Simulation summary

* Ru3Zn2Si [Cmmm]: r2SCAN meta-GGA volume 13.0 A^3/atom
* Cd4SSeTe2 [Amm2]: PET-OMAD-S (machine-learned potential) volume 30.1 A^3/atom
* Y2CuAl [Fm-3m]: DFT (PBEsol) volume 21.9 A^3/atom
* Al3BN2P2 [P-4m2]: DFT (PBEsol) volume 12.8 A^3/atom
* LaScP2 [P4/mmm]: DFT-LDA volume 22.3 A^3/atom
* CaMgAl [P4/nmm], at 2 GPa: r2SCAN meta-GGA volume 25.0 A^3/atom
* Sc3GaN4 [Pmmm]: DFT (PBEsol) volume 10.8 A^3/atom
* thallium hexafluorophosphate [R-3m]: DFT-LDA volume 13.0 A^3/atom [observed: TlPF6 (Pa-3): volume 15.64 Å³/atom (diffraction)]
* Ag4Sc [I4/m]: r2SCAN meta-GGA volume 17.7 A^3/atom [observed: volume 17.58 Å³/atom (diffraction)]
* GeSi4C4Sn [P3m1]: r2SCAN-L volume 13.2 A^3/atom
* NaAuS3 [C2/c]: HSE06 hybrid DFT volume 26.3 A^3/atom
* Zr2Ge [I4/mcm]: DFT (PBEsol) volume 19.4 A^3/atom
* Pb2SeS [C2/m]: DFT-LDA volume 25.8 A^3/atom
* Zr3Ir2NiZnAl2 [Amm2]: MACE-MPA-0 (machine-learned potential) volume 16.8 A^3/atom
* Rb2PdHg2Cl8 [C2/m]: r2SCAN+D3(BJ)-ATM volume 27.5 A^3/atom [observed: volume 27.85 Å³/atom (diffraction)]
* Pt2Ge [I4/mmm]: BEEF-vdW volume 17.3 A^3/atom
* CaCuF4 [P21/c]: r2SCAN meta-GGA volume 13.6 A^3/atom [observed: CaCuF4 (I4/mcm): volume 12.43 Å³/atom (diffraction)]
* calcium iron hydride [Fm-3m]: r2SCAN meta-GGA volume 9.5 A^3/atom
* Rb5NaH6 [P-62m]: DFT-LDA volume 21.5 A^3/atom
* Zr2PtNiGe2 [R3m]: CAM-B3LYP volume 18.2 A^3/atom
* GaAlP2 [P-4m2], at p = 4.5 GPa: DFT (PBEsol) volume 19.4 A^3/atom
* Mg2Cd3S3Se2 [R3m]: DFT-LDA volume 24.9 A^3/atom
* Hf3S [R-3c]: MS1 volume 20.3 A^3/atom
* chalcopyrite copper gallium sulfide [I-42d]: PET-MAD-S 1.6 (machine-learned potential) volume 18.6 A^3/atom [observed: volume 18.72 Å³/atom (diffraction)]
* silver fluoride [P63/mmc], +2.4% biaxial strain parallel to (0001): HSE06 hybrid DFT (remark: doubtful: it relaxed to a cell whose proportions differ from the given one's by over 8%) volume 15.5 A^3/atom [observed: unstrained AgF (Fm-3m): volume 14.89 Å³/atom (diffraction)]
* Ga2Se5 [C2/m]: rVV10 volume 25.8 A^3/atom
* CdHg3Te4 [I-42m], at p = 3 GPa: LAK volume 35.2 A^3/atom
* Sc2ZnAl3 [R-3m]: PET-OMat-S (machine-learned potential) volume 17.8 A^3/atom
* In2TaNbO8 [P2], +1.5% biaxial strain parallel to (010): r2SCAN meta-GGA volume 12.3 A^3/atom
* TiW2Pt2Al3 [P4mm]: HSE06 hybrid DFT volume 15.1 A^3/atom
* TaNO [I41md]: DFT-LDA volume 12.7 A^3/atom [observed: TaNO (P21/c): volume 10.66 Å³/atom (diffraction)]
* TaCu3Zn2 [P4/mmm]: r2SCAN+SOC volume 13.2 A^3/atom